Simulation summary

According to PET-OMat-S (machine-learned potential), Ga2AlN3 (space group P3m1) (at 9 GPa) has a volume of 10.9 Å³/atom.

At the PBE level, WTiO4 (space group Cmmm, #65) shows a volume of 11.1 Å³/atom.

Experimentally, S (Fddd) has a volume of 26.15 Å³/atom (293 K, diffraction). According to PBEsol, S (elemental sulfur) (space group C2/m, #12) has a volume of 16.8 Å³/atom.

At the r²SCAN level, W2CAl (space group R-3m, #166) shows a volume of 13.2 Å³/atom.

According to LDA, ZrHfS4 (space group Pmmn, #59) has a volume of 19.5 Å³/atom.

At the CHGNet 0.3.0 (machine-learned potential) level, CaNi4O8 (space group R-3m, #166) shows a volume of 12.2 Å³/atom.

According to PET-MAD-S 1.6+D3(BJ) (machine-learned potential), KLiTa2O6 (space group R32, #155) (under 4.5 GPa pressure) has a volume of 11.6 Å³/atom.

According to LDA, ZrSnO4 (space group Cmmm, #65) has a volume of 12.3 Å³/atom.

As measured, unstrained Cs2LiInCl6 (R-3m) has a volume of 28.02 Å³/atom (diffraction). According to PBEsol, Cs2LiInCl6 (space group P4/mmm) (+0.8% biaxial strain in the (001) plane) has a volume of 28.1 Å³/atom.

According to SevenNet-l3i5 (machine-learned potential), HfTi3O8 (space group Cm, #8) has a volume of 12.4 Å³/atom.

According to PBE, HfSnSe4 (space group R-3m, #166) has a volume of 25.2 Å³/atom.

According to PET-OMat-S (machine-learned potential), IrPdNi2Si4 (space group Pm, #6) (biaxial ε_∥ = -2%, (010) plane) has a volume of 13.4 Å³/atom.

As measured, unstrained Si3N4 (P63/m) has a volume of 10.39 Å³/atom (200 K, diffraction). At the PET-OMat-S (machine-learned potential) level, β-trisilicon tetranitride (biaxial ε_∥ = +1.5%, (0001) plane) shows a volume of 10.9 Å³/atom.

According to PET-OMat-S (machine-learned potential), WNbCN (space group I-4m2) has a volume of 10.8 Å³/atom.

According to PBEsol, BaZr3O6 (space group R32, #155) has a volume of 13.6 Å³/atom.

At the PBEsol level, NbPtSiP (space group P4/nmm, #129) shows a volume of 15.0 Å³/atom.